With HSE06, we obtain for cubic manganese aluminum (space group Pm-3m, cubic) (-0.75% uniaxial strain along [111]) a magnetic moment of 1.65 μB per atom.
Calculations on hexagonal Zr2SiC (space group P63/mmc, hexagonal) with r2SCAN+SOC yield a density of states within about 0.2 eV of the Fermi level of 0.359 states/eV per atom.
With PBEsol, we obtain for tetragonal PrSeCl (space group P4/nmm, tetragonal) a formation energy of -2.04 eV per atom.
With PET-OMat-S (machine-learned potential), we obtain for hexagonal CuFeSi (space group P63/mmc, hexagonal) (remark: not the ground state; without LO-TO splitting) a highest zone-center phonon of 362 cm⁻¹.
Calculations on TaNbI6Br2 (space group C2) (+1.5% uniaxial strain along [010]) with HSE06+D3 yield a longest distance from I to its first shell of neighbours of 2.936 Å and a mean transverse strain of -0.179 %.
With MACE-MPA-0 (machine-learned potential), we obtain for rhombohedral AlIn6Sb6As (space group R3m, rhombohedral) (at 2 GPa) a volume of 32.8 Å³ per atom.
Calculations on tetragonal Ni6FeHf (space group P4/mmm, tetragonal) (+2% uniaxial strain along [001]) with PBEsol yield a volume of 11.6 Å³ per atom.
Calculations on hydrogen bromide phase III (space group Cmc21, orthorhombic) (-1.2% biaxial strain in the (001) plane) with rev-vdW-DF2 yield an electron effective mass of 0.37 electron masses.
When unstrained GeAsSe (Pnna) is measured, the volume is 24.94 Å³/atom (diffraction). Calculations on orthorhombic GeAsSe (space group Pnna, orthorhombic) (+1.5% biaxial strain in the (001) plane) with r2SCAN+D3(BJ) yield a volume of 26.0 Å³ per atom.
With HSE06, we obtain for orthorhombic ordered Cs0.5Na0.5BiTi2O6 (space group Amm2, orthorhombic) a volume of 14.1 Å³ per atom.
In the lab, unstrained W (Im-3m) shows a volume of 15.85 Å³/atom (298 K, diffraction). With PBEsol, we obtain for W (space group Im-3m) (-0.5% uniaxial strain along [110]) a volume of 15.7 Å³ per atom.
Calculations on trigonal ordered Hf0.8Ti0.2SeTe (space group P3m1, trigonal) (-0.75% uniaxial strain along [1-100]) with rev-vdW-DF2 yield a density of states within about 0.4 eV of the Fermi level of 0.331 states/eV per atom, an energy relative to the unstrained cell of 0.478 meV/atom and a uniaxial stress, positive in tension of -0.661 GPa.
Calculations on triclinic BeLi2SiTe4 (space group P1, triclinic) with HSE06 yield an electron effective mass of 0.51 electron masses.
Calculations on tetragonal Sn4VTaNb2Sb4 (space group I4mm, tetragonal) with PBEsol+DMFT yield a largest lasting moment of a d shell in the paramagnet of 0.839 μB, a largest instantaneous moment of a d shell of 2.119 μB and a mass enhancement of the quasiparticles of 1.338.
Calculations on PbTi3O7 (space group P21/m) (-1.5% uniaxial strain along [010]) with r2SCAN yield a volume of 12.2 Å³ per atom.
With rev-vdW-DF2, we obtain for GeClI (space group Pnma) a volume of 30.0 Å³ per atom.